formula  symmetry  case  method  remark  result  experiment
Heusler Co<sub>2</sub>TiSi  -  -  DFT-PBEsol  -  ΔE<sub>f</sub> -0.73 eV per atom  formation enthalpy = -245.6 kJ/mol (powder, 298 K, high-temperature direct synthesis calorimetry)
NiO  Fm-3m  on the r2SCAN+U structure  RPA  from ferromagnetic fcc Ni and O₂ molecules  ΔE<sub>f</sub> -1.13 eV per atom  formation enthalpy = -239.7 kJ/mol (298.15 K)
alpha-anhydrous beryllium sulfate  -  -  HSE06+D3  -  ΔE<sub>f</sub> -1.94 eV per atom  formation enthalpy = -2.0818 eV/atom (α, 298 K)
antifluorite Mg2Sn  Fm-3m  -  HSEsol  -  volume 25.3 A^3/atom  volume = 25.80 Å³/atom (diffraction)
orthorhombic K<sub>2</sub>AgVS<sub>4</sub>  Fddd  at the r2SCAN+rVV10 geometry  HLE17  -  calculated direct band gap 1.58 eV  -
titanium tin carbide MAX phase  -  -  r²SCAN+D3  -  B<sub>0</sub> 153 GPa  bulk modulus = 152 GPa (211 MAX phase, hexagonal, powder, 300 K, high-pressure synchrotron XRD in DAC)
pretulite (scandium(III) phosphate)  -  -  optB88-vdW  without LO-TO splitting  ω<sub>max</sub>(Γ) 1040 cm^-1  -
hexagonal disodium peroxide (Na<sub>2</sub>O<sub>2</sub>)  P-62m  -  optB88-vdW  -  length of lattice vector a 6.200 Å; unit cell dimension c 4.464 Å  a = 6.208, c = 4.46 Å (diffraction)
chalcopyrite CdGeAs2  I-42d  -  AM05  -  single-crystal elastic constant C33 78.0 GPa; single-crystal elastic constant C44 39.7 GPa; single-crystal elastic constant C66 38.4 GPa  C33 = 86.6 GPa (single crystal), C44 = 43.2 GPa (single crystal), C66 = 42.3 GPa (single crystal)
cubic beryllium telluride (BeTe)  F-43m  -  vdW-DF3-opt2  -  single-crystal elastic constant C33 98.1 GPa; single-crystal elastic constant C44 50.3 GPa; single-crystal elastic constant C66 50.3 GPa  -
orthorhombic dicalcium germanide  -  -  r²SCANh  -  calculated E<sub>gap</sub> 0.97 eV  -
B2 ScAl  Pm-3m  -  SCAN  -  volume 19.0 A^3/atom  -
K2SO4  Pnma  -  revPBE+D3  -  B<sub>0</sub> 30 GPa  -
defect chalcopyrite HgIn2Te4  I-4  on the r2SCAN+rVV10 structure  mBJ  -  calculated E<sub>gap</sub> 1.23 eV  band gap = 0.86 eV (defect chalcopyrite (uncertain), 298 K)
zabuyelite (dilithium carbonate)  C2/c  -  revPBE+D3  -  high-frequency dielectric constant 2.41  -
cubic NbRh<sub>3</sub>  Pm-3m  -  optB86b-vdW  -  ΔE<sub>f</sub> -0.54 eV per atom  -
cubic vanadium metal (V)  Im-3m  -  PBE+D3  -  V spin moment 0.00 μB  -
δ-titanium(III) nitride  -  -  B3LYP  -  net magnetization 0.00 μB/atom  -
orthorhombic CsPbI<sub>2</sub>Br  Pnma  -  BLYP  -  ΔE<sub>f</sub> -1.20 eV per atom  -
FeB-type hafnium monosilicide  -  -  DFT (LDA)  -  volume 16.3 A^3/atom  volume = 16.97 Å³/atom (diffraction)
orthorhombic Mg<sub>2</sub>Cu  Fddd  -  DFT-r2SCAN  -  ΔE<sub>f</sub> -0.10 eV per atom  formation enthalpy = -6.95 kcal/mol (298 K)
monoclinic TaNi<sub>3</sub>  -  -  HSEsol  -  net magnetization 0.00 μB/atom  -
perovskite potassium trifluoronickelate  Pm-3m  -  DFT (LDA)  -  calculated E<sub>gap</sub> 1.02 eV  band gap = 6.2 eV (cubic perovskite, approximate value)
tetragonal BiOI  P4/nmm  -  PBE+D3  the highest of several in any direction  LO phonon frequency at Γ 475 cm^-1  -
celestine (strontium sulphate)  Pnma  -  rVV10  -  length of lattice vector a 8.394 Å; lattice parameter b 5.388 Å; unit cell dimension c 6.907 Å  a = 8.377, b = 5.35, c = 6.873 Å (diffraction, on the paper's own axes)
orthorhombic BT4 (BaTi<sub>4</sub>O<sub>9</sub>)  Pmmn  -  revPBE  of the electrons alone, at long wavelengths  refractive index 2.37; n<sub>max</sub> − n<sub>min</sub> 0.0596  refractive index = 2.44 (orthorhombic, at 589 nm, greatest principal value)
weissbergite (TlSbS2)  P-1  -  revPBE  -  volume 40.7 A^3/atom  volume = 26.66 Å³/atom (diffraction)
Y3Ga5O12  Ia-3d  -  DFT-r2SCAN  -  calculated direct band gap 4.21 eV  band gap = 6.6 eV (garnet, 298 K)
cubic zirconium tungstate  P2<sub>1</sub>3  -  DFT-PBE  -  shear modulus (isotropic average) 31.1 GPa; isotropic modulus of elasticity E 83.7 GPa; effective isotropic Poisson ratio 0.345; single-crystal elastic constant C11 140 GPa; single-crystal elastic constant C12 64.7 GPa; single-crystal elastic constant C13 64.7 GPa  C11 = 128.4 GPa (alpha, cubic, 300 K, resonant ultrasound), C12 = 75.5 GPa (0 K, resonant ultrasound)
spinel zinc chromite  -  -  r²SCANh  -  calculated direct band gap 4.04 eV  -
Ba6BiB3S12  P21/c  -  r²SCAN, corrected for spin-orbit coupling  -  ΔE<sub>f</sub> -1.64 eV per atom  -
rhombohedral bismuth(III) iodide  -  at the r2SCAN+rVV10 geometry  r²SCANh  -  calculated direct band gap 3.23 eV  smallest direct gap = 1.96 eV (single crystal, spectroscopic ellipsometry)